crystal, symmetry, case, theory, calculated energy gap [eV], experiment
carbonyl sulfide (COS), "R3m, rhombohedral", -, HSE06+D3, 6.2, -
pretulite (scandium phosphate), -, "[100] axis strained by +2.4%, remaining dimensions unchanged", HSE06 hybrid DFT, 6.6, unstrained ScPO4 (I41/amd): band gap 7.2 eV